Simulation summary

| Crystal | Symmetry | Case | Method | Remark | Result | expt. |
|---|---|---|---|---|---|---|
| tetragonal InTe | - | uniaxial strain ε = -1.5% along [110] | PET-OMAD-S (machine-learned potential) | without LO-TO splitting | top optical phonon 182 cm-1 | - |
| Cd2HgZnS4 | P3m1 | uniaxial strain ε = -1% along [11-20] | HSE06@PBE | - | calculated band gap 1.60 eV | - |
| columbite TiO2 | - | uniaxial strain ε = -0.8% along [001] | DFT (PBEsol) | without LO-TO splitting | top optical phonon 806 cm-1 | unstrained TiO2 (rutile, P42/mnm): highest zone-centre phonon = 826 cm⁻¹ (single crystal, B2g mode) |
| Mg6ZnSn | P4/mmm | lattice parameters set to Mg6HgSn values | DFT (PBE) | - | density of states within about 0.2 eV of the Fermi level 0.432 states/eV per atom | - |
| KLaHf2O6 | P4/mmm | - | HSE06@PBE | - | calculated band gap 5.25 eV | - |
| La2RuAlO6 | P4/mmm | - | SevenNet-0 (machine-learned potential) | - | volume 11.9 Å³/atom | - |
| B2 RuSi | - | - | DFT (PBE) | - | density of states within about 0.2 eV of the Fermi level 0.127 states/eV per atom; shear modulus (Hill average) 106.7 GPa; Young's modulus (Hill average) 281.0 GPa; elastic constant C11 498.2 GPa; elastic constant C12 133.6 GPa; elastic constant C44 73.41 GPa | - |
| rock-salt ScN | Fm-3m | uniaxial strain ε = +0.5% along [001] | PET-MAD-S 1.6 (machine-learned potential) | without LO-TO splitting | top optical phonon 368 cm-1 | ScN (Fm-3m): highest zone-centre phonon = 340.7 cm⁻¹ (film, spectroscopic ellipsometry) |
| KBiZr2O6 | Fm-3m | - | r2SCAN meta-GGA | - | density 6.182 g/cm³; mean distance to the nearest neighbour 2.239 Å; mean distance from the Zr site to its 6 nearest neighbours 2.068 Å | - |
| layered Li2MnO3 | - | under 9 GPa pressure | DFT-LDA | - | volume 7.3 Å³/atom | Li2MnO3 (C2/m) at ambient pressure: volume = 8.24 Å³/atom (diffraction) |
| Sb2Se3 | C2/m | - | LDA (VWN) | doubtful: the gap is so narrow that the bands may be crossed or inverted | calculated smallest direct gap 0.060 eV | Sb2Se3 (orthorhombic, Pnma): smallest direct gap = 1.17 eV (298 K) |
| CsMnZrF7 | Cmcm | - | r2SCAN meta-GGA | - | largest spin moment on one atom 4.650 μB | - |